First-principles data

[TPSS] Mn2Co3Ni3 (P-4m2), [001] axis strained uniaxially by +2%: calculated energy gap = 0.00 eV
[GGA-PBE] RbKCa2F6 (Fm-3m): calculated energy gap = 6.28 eV
[HSEsol] In4AuAlAs5P (Cm): calculated energy gap = 0.00 eV
[PBE0@PBE] ordered Ba0.5Ca0.5SnO3 (P4/mmm), keeping the BaPbSn2O6 lattice: calculated energy gap = 2.93 eV
[PBE0@PBE] WSSe (P-3m1): calculated energy gap = 1.80 eV [experiment: WSSe (P3m1): optical gap = 1.9 eV (film, 1 layer, 0 K, photoluminescence)]
[HSE06@PBE] HfSnS2Se2 (P3m1): calculated energy gap = 1.28 eV
[r²SCAN] CoNi2Si6 (Immm), biaxially strained by -1.5% in the (001) plane, cell otherwise fixed: calculated energy gap = 0.00 eV
[r²SCAN] rutile GeO2 (P42/mnm): calculated energy gap = 1.84 eV [experiment: band gap = 4.68 eV (rutile)]
[r²SCAN+SOC] ordered WSe1.5Te0.5, nanosheet: calculated energy gap = 1.18 eV
[HSE06] ordered Si0.25Ge0.75O2 (C2), [010] axis strained uniaxially by +1%: calculated energy gap = 5.79 eV
[GGA-PBEsol] Pt7Ni (P2/m): calculated energy gap = 0.00 eV
[PBE+D2] nordenskiöldine (CaB2SnO6), under an applied pressure of 16 GPa: calculated energy gap = 4.61 eV
[r²SCAN] ordered Sn0.5Ge2.5N4 (R-3m), biaxially strained by -2.4% in the (11-20) plane, cell otherwise fixed: calculated energy gap = 2.14 eV
[LDA] GeBi2STe3, nanosheet, +4.5% in-plane uniaxial strain perpendicular to the shortest lattice vector (remark: doubtful: the gap is so narrow that the bands may be crossed or inverted): calculated energy gap = 0.07 eV
[LDA] 2H-SnS2 (P-3m1), -1.6% biaxial strain in the (0001) plane: calculated energy gap = 1.17 eV [experiment: SnS2 (P-3m1): band gap = 2.1 eV (n-type)]
[PBE0@PBE] ZrSn2PtSe8, nanosheet: calculated energy gap = 1.52 eV
[GGA-PBEsol] ordered Hf0.25Zr0.75O2 (P-4m2), [001] axis strained uniaxially by +1.2%: calculated energy gap = 4.09 eV
[r²SCAN] LiAsO2 (P4mm), keeping the LiSbO2 lattice: calculated energy gap = 1.35 eV
[GLLB-SC] BaMgSTe (R3m): calculated energy gap = 3.37 eV
[GW (G₀W₀@PBE)] zinc-blende InP (F-43m): calculated energy gap = 1.22 eV [experiment: band gap = 1.34 eV (zincblende, 300 K, direct)]
[HSE06@PBE] Rb2SeBr6 (Fm-3m): calculated energy gap = 2.50 eV
[GGA-PBEsol] TiReS2Se2 (P-6m2), keeping the NbReS2Se2 lattice: calculated energy gap = 0.00 eV
[GFN1-xTB (tight binding)] ordered Sn0.25Si0.75C (Pmm2): calculated energy gap = 1.74 eV
[GGA-PBEsol] SiO2 (I41/amd), +1.5% biaxial strain in the (100) plane: calculated energy gap = 5.74 eV [experiment: unstrained SiO2 (amorphous): band gap = 8.9 eV (approximate)]
[vdW-DF-C09] WMoSSe3 (P3m1), +3% biaxial strain in the (0001) plane: calculated energy gap = 0.18 eV
[GGA-PBE] zinc-blende AlP: calculated energy gap = 1.70 eV [experiment: band gap = 2.5 eV (0 K)]
[r²SCAN+D4] pyrargyrite Ag3SbS3 (R3c): calculated energy gap = 0.69 eV [experiment: optical gap = 1.93 eV (pyrargite, single crystal, 300 K, absorption edge)]
[HSE06] CuGaAsCl (R3m): calculated energy gap = 0.00 eV
[GGA-PBE] CuPt2FeO4 (C2/m): calculated energy gap = 0.00 eV
[HSEsol] Ge2Sb2Te5 (Cm), [010] axis strained uniaxially by -1.2%: calculated energy gap = 0.00 eV [experiment: unstrained Ge2Sb2Te5 (alloy, P-3m1): optical gap = 0.5 eV (optical absorption edge)]
[LDA] hcp Re (P6_3/mmc), +1.5% (0001) biaxial strain: calculated energy gap = 0.00 eV [experiment: unstrained Re (P63/mmc): band gap = 0 eV (a metal, no gap)]
[PBE+D3(BJ)] MgZn6Se7 (R3m), +1.6% biaxial strain in the (0001) plane: calculated energy gap = 1.27 eV